Calculated properties

compound, symmetry, system, theory, remark, result, experimental value
Al2AgNiRu, #107, +1.5% (001) biaxial strain, r2SCAN meta-GGA, -, calculated bandgap energy 0.00 eV, -
antifluorite dimagnesium carbide, -, -, AFQMC, -, incompressibility 95 GPa, bulk modulus = 87 GPa (cubic)
Li5PS, #123, -, DD-PBE0, -, calculated bandgap energy 2.46 eV, -
AlZnRhIr, #216, -, DFT (PBEsol), -, lowest Γ-point phonon frequency excluding acoustic modes (imaginary reported as negative) 176.1 cm-1, -
Co2Ti2Dy, #139, uniaxial strain ε = -0.75% along [100], DFT (PBEsol), -, electronic density of states near the Fermi level (within about 0.2 eV) 2.398 states/eV per atom; electron spin polarization in an energy window around EF -63.52 %; maximum local spin moment 4.781 μB; strain energy per atom 0.394 meV/atom; stress along the uniaxial loading direction (positive for tension) -1.047 GPa, -
Al6CuBa, #123, -, BLYP, -, electronic density of states near the Fermi level (within about 0.2 eV) 0.285 states/eV per atom, -
Rh2Ti5Ta, #115, -, r2SCAN meta-GGA, -, calculated bandgap energy 0.00 eV, -
Sn3P4, #215, -, PET-OMAD-S (machine-learned potential), -, lowest Γ-point phonon frequency excluding acoustic modes (imaginary reported as negative) 68.57 cm-1, -
palladium silicide (Pd2Si), #129, -, DFT (PBEsol), -, lowest Γ-point phonon frequency excluding acoustic modes (imaginary reported as negative) 72.62 cm-1; 300 K lattice-scattering resistivity in the basal plane 18.88 μΩ·cm; phonon-limited resistivity along the c axis at room temperature 21.69 μΩ·cm; λe-ph 0.203; electron mean free path λ (300 K) 16.88 nm, "Pd2Si (Fe2P type, P-62m): resistivity = 13.7 μΩ cm (single crystal, along c, 298 K); Pd2Si (P-62m): resistivity = 18.91 μΩ cm (single crystal, in the basal plane, 293 K)"
Mg2Be2OTe3, #115, -, MACE-MPA-0+D3(BJ) (machine-learned potential), -, formation energy from the elements -0.64 eV atom⁻¹, -
ordered LiIn0.75Ga0.25, #123, -, PET-OMat-S (machine-learned potential), doubtful: it relaxed to a cell whose proportions differ from the given one's by over 8%; without LO-TO splitting, highest optical phonon frequency at Γ 324 cm-1, -
Sc3S2, #166, under +2.25% shear between [11-20] and [0001], DFT (PBEsol), -, electronic density of states near the Fermi level (within about 0.2 eV) 0.948 states/eV per atom; strain energy per atom 1.558 meV/atom; tangential stress 1.155 GPa, -
elpasolite InKCs2F6, -, -, DFT (PBEsol), without LO-TO splitting, highest optical phonon frequency at Γ 491 cm-1, -
Co2ScBSi, #107, -, r2SCAN meta-GGA, -, ρ × λ parallel to the c axis 7.711 10⁻¹⁶ Ω m², -
WMoInKO8, #156, -, DFT (PBEsol), -, incompressibility 31 GPa, -
Ta2ZrSiC2, #186, -, DFT (PBEsol), -, bulk resistivity at room temperature 19.7 μΩ·cm, -
MgCaSr2O4, #65, -, DFT (PBEsol), -, incompressibility 99 GPa, -
ordered HgSe0.5Te0.5, #122, -, DFT (PBEsol), -, lowest Γ-point phonon frequency excluding acoustic modes (imaginary reported as negative) 18.99 cm-1, -
CoFeSc3Mg, #139, -, HISS, -, calculated bandgap energy 0.00 eV, -
AlCo2Si2, #164, -, r2SCAN meta-GGA, -, electronic density of states near the Fermi level (within about 0.2 eV) 0.284 states/eV per atom, -
Tl2H2I3Br, #42, -, MS1, -, V/N 34.6 Å^3/atom, -
CaLiBN2, #119, -, EV93, -, ε∞ (isotropic average) 3.033; polarization-averaged long-wavelength refractive index 1.741; birefringence (ne − no) 0.202, -
H-lanthanum borate, #11, -, DFT (PBEsol), -, cell length a 4.154 Å; b lattice parameter 5.062 Å; c-axis lattice parameter 6.277 Å; crystal density 5.223 g cm⁻³; average nearest-neighbor distance 1.580 Å; angle β between the conventional lattice vectors a and c 107.7 deg, "a = 6.348, b = 5.084, c = 4.186 Å (diffraction, on the paper's own axes), density = 5.12 g/cm³ (high-temperature monoclinic, X-ray density)"
WTaSe3Te, #156, -, rVV10, -, lowest Γ-point phonon frequency excluding acoustic modes (imaginary reported as negative) 18.40 cm-1, -